Computed values

r2SCAN+D4 run on BeZnSe2 in P-4m2, No. 115 finished: ΔHf = -0.87 eV atom⁻¹
mTASK run on LaSnSbO6 in P312, No. 149 (remark: doubtful) finished: hole eff. mass (directional harmonic avg.) = 2.556 m_e
DFT (PBEsol) run on thallium niobate in P4mm, No. 99 (remark: doubtful: it relaxed to a cell whose proportions differ from the given one's by over 8%) finished: ΔHf = -2.12 eV atom⁻¹
DFT-LDA run on VNb2 in I4/mmm (remark: without LO-TO splitting) finished: top zone-centre optical mode = 210 1/cm
TPSS run on Zr2TaVN4 in P3m1, No. 156 finished: ΔHf = -1.36 eV atom⁻¹
PBEsol+D3 run on γ′-gallium selenide in R-3m, No. 166, -1.5% biaxial strain in the (0001) plane finished: mean atomic volume = 23.3 Å³ per atom; vs observed: unstrained GaSe (P63/mmc): volume 24.13 Å³/atom (diffraction)
SevenNet-0+D3(BJ) (machine-learned potential) run on chalcostibite copper antimony disulfide finished: mean atomic volume = 19.9 Å³ per atom; vs observed: volume 20.69 Å³/atom (diffraction)
r2SCAN meta-GGA run on Pb3ZnSe2Te2 in Amm2 (remark: without LO-TO splitting) finished: top zone-centre optical mode = 160 1/cm
DFT (PBEsol) run on AgZn2InS4 in I-42m, No. 121 (remark: without LO-TO splitting) finished: top zone-centre optical mode = 331 1/cm
r2SCAN meta-GGA run on V4AlC2P in P-6m2, No. 187 finished: mean atomic volume = 11.5 Å³ per atom
rSCAN run on MnAu2Ga in Fm-3m, No. 225 finished: net magnetization = 1.07 μ_B/atom
WC run on MgSn8 in I4/mmm, No. 139 finished: calculated Eg = 0.00 eV